DFT results

- lanthanum tin oxide (La2Sn2O7) [P-1, #2]: HSE theoretical minimum vertical gap between the valence and conduction bands 3.93 eV, bandgap calculated with spin–orbit coupling (SOC) 3.81 eV; vs experiment: La2Sn2O7 (cubic, Fd-3m): optical gap = 3.93 eV (hydrothermal powder, 13 nm crystallites, from absorption edge, UV-vis diffuse reflectance); La2Sn2O7 (pyrochlore, Fd-3m): band gap = 4.3 eV
- Ga2GeS [I-42d]: r²SCAN e-ph coupling parameter for 0.1 doped holes per atom using the r²SCAN functional 1.41, ω_log (r2SCAN, 0.1 holes/atom) 12.6 meV, T_c (anisotropic, r2SCAN, 0.1 holes/atom) 16.8 K, superconducting T_c at 0.1 holes/atom (r2SCAN) 17.1 K
- yttrium hafnium arsenide (Y3HfAs4) [Cmmm, #65], (201)-oriented surface: r²SCAN surface energy γ 0.7 J m-2
- tetragonal CdP2: strained cells' levels (r2SCAN, without spin-orbit coupling) deformation potential E_def of the valence band 0.8 eV
- magnesium zirconium nitride (MgZr4N5) [I4/m, #87]: r2SCAN with the coupling to phonons r2SCAN electronic specific heat coefficient γ, including any spin-orbit correction 6.92 mJ/(mol K²)
- magnesium titanium nitride (Mg4TiN4) [Cmcm, #63], (011)-oriented surface: r²SCAN surface energy γ 1.6 J m-2
- silver zinc indium telluride (AgZnInTe3) [Cc, #9], (13-3)-oriented surface: r2SCAN+rVV10 surface energy γ 0.4 J m-2
- MgSbO3 [R3, #146]: AMSET without the carriers' screening of phonons (r2SCAN's bands fitted to HSE06's, with spin-orbit coupling) n-type carrier mobility at 900 K computed with AMSET 2 cm²/(V s), peak n-type thermoelectric power factor S²σ at 900 K from AMSET 2.4 μW/(cm K²), S (AMSET, n_e = 10¹⁹ cm⁻³, T = 900 K) -419 μV/K, zT_max (n-type, 900 K, assumed κ_lat) 0.19, AMSET electron mobility along the second-best axis at 900 K 3 cm²/(V s), inverse electron lifetime due to polar phonons in the impurity-free crystal at 900 K 769.0 per ps
- CsSi3As3 [Pbam, #55]: HSE theoretical minimum vertical gap between the valence and conduction bands 1.89 eV
- indium protactinium oxide (InPaO4) [I4_1/amd, #141]: r²SCAN mean atomic volume 12 Å³/atom
- zinc beryllium telluride (Zn3BeTe4) [P-43m, #215]: r2SCAN+rVV10, harmonic minimum r2SCAN phonon frequency at cell-doubling zone-boundary points (negative if imaginary) 46 1/cm, highest q = 0 phonon frequency from the analytic part of the r2SCAN dynamical matrix 419 1/cm, r2SCAN-calculated lowest optical vibrational frequency at Γ (minus sign for imaginary modes) 58 1/cm, average phonon frequency ⟨ω⟩ calculated with r2SCAN 163 1/cm, E_ZPE (r2SCAN) 30.4 meV atom⁻¹, high-to-low edge ratio of the lowest-lying vibrational band gap at the r2SCAN level (1 if no gap opens) 1.12
- CoSb2O6(101) [P4_2/mnm, #136]: r²SCAN surface energy γ 1.5 J m-2
- rhombohedral Bi2Te3 [R-3m], temperature: 600, bands: hse06, carriers: holes, doping: 19: strained cells' levels (r2SCAN, without spin-orbit coupling) deformation potential E_def of the valence band 4.1 eV
- Ga2TeSe2 [Cc, #9]: r2SCAN+rVV10 theoretical band gap 0.9 eV
- defect chalcopyrite HgGa2Se4: r²SCAN compression modulus 38 GPa; vs experiment: bulk modulus = 39 GPa (powder, high-pressure XRD to 13.2 GPa in methanol-ethanol)
- rubidium silver scandium fluoride (Rb2AgScF6) [Fm-3m, #225], gap: HSE06, wavelength: 193, thickness: 500: an independent-particle absorption spectrum (r2SCAN, shifted to HSE06's gap) theoretical absorption onset offset E_onset − E_g 0.96 eV, index of refraction n for 193 nm light 1.66, Δn at 193 nm 0.000